First-principles data

| formula | symmetry | case | experiment | method | cell volume per atom [Å^3/atom] |
|---|---|---|---|---|---|
| B1 caesium fluoride | - | - | volume 27.11 Å³/atom (diffraction) | PET-MAD-S 1.6 (machine-learned potential) | 27.2 |
| KSbCrO4 | R-3 | - | - | PBE+U | 17.0 |
| barium monoferrite (BaFe2S4) | I4/m | +1.6% biaxial strain in the (001) plane | - | MACE-MPA-0 (machine-learned potential) | 21.2 |
| SiC | Imm2 | - | SiC (R3m): volume 10.34 Å³/atom (diffraction) | rev-vdW-DF2 | 12.8 |
| tetragonal C2 Co3 Fe3 Zn2 | P4mm | under biaxial strain of +2% in the (001) plane | - | DFT-PBEsol | 10.5 |
| Y4Sc2InGaN8 | Cm | - | - | DFT-PBEsol | 12.8 |
| SbFeNi2O6 | R3 | +1% biaxial strain in the (0001) plane | - | PET-OMat-S (machine-learned potential) | 11.0 |
| rhombohedral N8 Nb3 Ti4 Zr1 | R3m | [0001] axis strained uniaxially by +3% | - | DFT-r2SCAN | 10.4 |